DFT results

1. half-Heusler ScNiSb: PET-OMat-S (machine-learned potential) mean atomic volume 19 A^3/atom
2. cubic RuTe2 in Pa-3, #205: PBEsol mean atomic volume 22 A^3/atom [lab value: volume = 21.75 Å³/atom (diffraction)]
3. cubic AlAs, +1% isotropic strain within the (111) plane: PBE mean atomic volume 24 A^3/atom [lab value: unstrained AlAs (F-43m): volume = 22.67 Å³/atom (diffraction)]
4. NiAs-type PtSb in P63/mmc: PBEsol+SOC mean atomic volume 21 A^3/atom [lab value: volume = 20.10 Å³/atom (diffraction)]
5. fluorite-type PtSn2 in Fm-3m: MACE-MPA-0 (machine-learned potential) mean atomic volume 24 A^3/atom [lab value: volume = 22.19 Å³/atom (diffraction)]
6. cubic LiAlSi in F-43m, #216, +2% isotropic strain within the (110) plane: PBEsol mean atomic volume 18 A^3/atom [lab value: unstrained LiAlSi (F-43m): volume = 17.38 Å³/atom (diffraction)]
7. antifluorite Rb2Te: PBEsol mean atomic volume 50 A^3/atom
8. B1 KF: PBEsol+D3 mean atomic volume 18 A^3/atom [lab value: volume = 19.11 Å³/atom (diffraction)]
9. trigonal Ti2RuAl in P3m1, #156: PBE+rVV10L mean atomic volume 16 A^3/atom
10. bcc W, +1% isotropic strain within the (111) plane: LDA mean atomic volume 16 A^3/atom [lab value: unstrained W (Im-3m): volume = 15.85 Å³/atom (298 K, diffraction)]
11. hexagonal NbAs in P-6m2, #187: PET-OMAD-S (machine-learned potential) mean atomic volume 17 A^3/atom [lab value: NbAs (I41md): volume = 17.39 Å³/atom (diffraction)]
12. InAl2N3 in P3m1: PET-OMat-S (machine-learned potential) mean atomic volume 12 A^3/atom
13. cubic BP: revPBE mean atomic volume 12 A^3/atom [lab value: volume = 11.77 Å³/atom (diffraction)]
14. ScAlN2 in P3m1: RPBE mean atomic volume 13 A^3/atom
15. rhombohedral AlBN2 in R3m, #160, ε_[0001] = +0.5%, uniaxial: PBEsol mean atomic volume 8 A^3/atom
16. rhombohedral K2MgC2O6 in R-3m, #166: r²SCAN mean atomic volume 12 A^3/atom